Simulation summary

Formula, Symmetry, Case, Method, Result, observed
HgIn, R-3m, +1.2% biaxial strain in the (0001) plane, LDA (VWN), electronic density of states near the Fermi level (within about 0.2 eV) 0.446 states/eV per atom; average vF 12.15 10⁵ m/s, -
Co3Mn, Pm-3m, in the TiCo3 lattice, PBEsol, electronic density of states near the Fermi level (within about 0.2 eV) 1.750 states/eV per atom; average vF 2.282 10⁵ m/s; spin polarization P close to the Fermi level -10.75 %; highest spin moment of any atom 2.515 Bohr magnetons, "unstrained Co0.75Mn0.25 (alloy, Fm-3m): ordered moment = 0.6 μB (for Co, average moment)"